Simulation summary

We ran PBE+D3(BJ) on a sheet of 2H-PbI2 [P-3m1] (2 layers) and found that its electron affinity (EA) is 3.8 eV.
We ran optB86b-vdW on an arsenic-on-silicon substitution in HfCoNiSi2 [#119] (on 1 of 10 sublattice sites) (remark: doubtful: it includes the strain energy of another functional's geometry) and found that its substitutional energy is 0.7 eV.
When CsK3Pd2Cl8 [Fmmm] is calculated with GGA-PBEsol, the calculated density is 2.903 g/cm³, the average distance from each atom to its closest neighbor is 2.568 Å, the length of lattice vector a is 8.497 Å, the b-axis length is 13.94 Å, the unit cell dimension c is 14.43 Å and the mean separation ⟨d⟩ between cesium and its 8 closest neighbors is 3.418 Å.
We ran GGA-PBE on AlIn4Ga3N8 [#81] and found that its theoretical band gap E_g is 0.5 eV.
We ran SCAN on an antimony-on-germanium substitution in HfTiGeSi3 [#5] (16.7% Sb-doped) and found that its DOS within ~0.4 eV of E_F is 0.309 states/eV per atom.
We ran GGA-PBE on GaB5As6 [#8] (remark: doubtful) and found that its effective mass of electrons is 0.32 m₀.
We ran PET-OMat-S (machine-learned potential) on Ti4Fe8Sn3C [#221] and found that its Hill-averaged shear modulus G_H is 76.82 GPa, its E_VRH is 203.1 GPa, its highest Gamma-point phonon wavenumber of the calculated cell is 337.3 cm⁻¹, its Voigt-Reuss-Hill Poisson ratio ν_VRH is 0.322, its longitudinal wave speed c_L in a polycrystal is 6.001 km s⁻¹ and its polycrystalline shear wave velocity is 3.075 km s⁻¹.
We ran GGA-PBEsol on TaNbMoP3 [#156] (+1% biaxial strain in the (0001) plane) and found that its DOS within ~0.4 eV of E_F is 0.356 states/eV per atom.
When a neutral oxygen vacancy defect (site 6 of 8) in SnSi2GeO8 [#1] (24-site supercell) is calculated with r²SCAN, the average outward relaxation of the first-neighbor shell around the defect is -0.297 Å and the max. displacement of host atoms is 0.554 Å.
We ran PW91 on a (10-11)-oriented slab of In (indium) (roughly 12 angstroms thick) (remark: doubtful: the k-mesh, or the interpolation on it, may be too coarse) and found that its DOS within ~0.2 eV of E_F is 0.623 states/eV per atom.
When Ru2TaNbO8 [#71] is calculated with GGA-PBEsol, the theoretical band gap E_g is 0.0 eV.
We ran r²SCAN+D3(BJ) on a sheet of PbCdTe2 [R3m] (2 layers) and found that its average distance from each atom to its closest neighbor is 2.881 Å, its vertical distance between the top and bottom atoms is 13.95 Å and its average interlayer spacing is 8.606 Å.
When the (110) PtNiSi2 surface [#99] (9.2 Å thick) is calculated with GGA-PBEsol, the DOS within ~0.2 eV of E_F is 0.231 states/eV per atom.
When the (11-20) surface of MgHgSeTe [P3m1] (6.7 Å film) is calculated with HSEsol, the electron affinity (EA) is 4.0 eV.
We ran r²SCAN0 on antiperovskite Ca3PbO [#221] and found that its theoretical band gap E_g is 1.2 eV.
When BaSrHfTiO6 [#47] is calculated with r²SCAN, the formation enthalpy is -3.6 eV atom⁻¹.
When a 2D sheet of Hf2TiS6 [#12] (2-layer-thick film) is calculated with r²SCAN+D3(BJ), the hole eff. mass (directional harmonic avg.) is 0.245 m₀.
When CdTiCl6 [C2] is calculated with PBE+D3(BJ), the formation enthalpy is -1.4 eV atom⁻¹.
We ran PBE0@PBE on InGaAlN3 [#4] and found that its theoretical minimum direct energy gap is 3.504 eV.
We ran PET-MAD-S 1.6 (machine-learned potential) on a neutral lanthanum vacancy defect in La2Al2I [#194] (pure-element reservoirs, 40-atom supercell) and found that its defect formation enthalpy ΔH_f is 2.3 eV.
We ran GGA-PBE on the (11-20) surface of PbSnSSe [R3m] (6.4 Å film) and found that its average distance from each atom to its closest neighbor is 2.656 Å, its slab thickness between the outermost nuclei is 4.200 Å and its minimum interatomic distance is 2.543 Å.
When an aluminum-on-germanium substitution in Ge3Si3N8 [#174] (8.33% Al-doped) is calculated with PBEsol0, the theoretical widest gap in the density of states around E_F is 3.975 eV, the theoretical HOMO-LUMO gap is 1.133 eV and the maximum local spin moment is 0.334 μB.
We ran GGA-PBE on the (010) Be3ZnSTeSe2 surface [#8] (11.4 Å thick) and found that its theoretical band gap E_g is 1.7 eV.
When the (110) AuIn surface [#123] (7.8 Å thick) is calculated with WC (remark: doubtful), the DOS within ~0.2 eV of E_F is 0.312 states/eV per atom.
When the (11-20) LaNi2Si surface [#166] (4.0 Å thick) is calculated with PET-MAD-S 1.6 (machine-learned potential), the surface energy is 1.6 J/m2.
We ran PET-OMat-S (machine-learned potential) on Cd3STe2 [Cm] and found that its formation enthalpy is -0.5 eV atom⁻¹.
When an indium-on-gallium substitution in Ti2Ga [#194] (on 1 of 12 sublattice sites) is calculated with GGA-PBE, the DOS within ~0.4 eV of E_F is 1.090 states/eV per atom.
When TlGaTe2 (thallium gallium telluride) [#140] is calculated with MACE-MPA-0 (machine-learned potential), the average volume per atom is 33 Å^3/atom. Experimentally, it has a volume of 30.48 Å³/atom (diffraction).
We ran LDA on HfZrC2 [#166] (+1% biaxial strain in the (0001) plane ({111} of the parent cubic lattice)) and found that its DOS within ~0.4 eV of E_F is 0.160 states/eV per atom.
When VCrH [#8] is calculated with MACE-MPA-0 (machine-learned potential), the average volume per atom is 9 Å^3/atom.
We ran HSE06@PBE on the (010) face of SiO2 (silicon dioxide) [#9] (13.1 Å thick) and found that its theoretical minimum direct energy gap is 3.562 eV. In experiments on bulk SiO2 (P42/mnm), the optical gap is 8.75 eV (single crystal, 290 K, optical absorption threshold).
We ran GGA-PBE on the (110) face of Mg2Si (magnesium silicide) [#225] (9.0 Å thick) and found that its E_vac − E_VBM is 3.9 eV.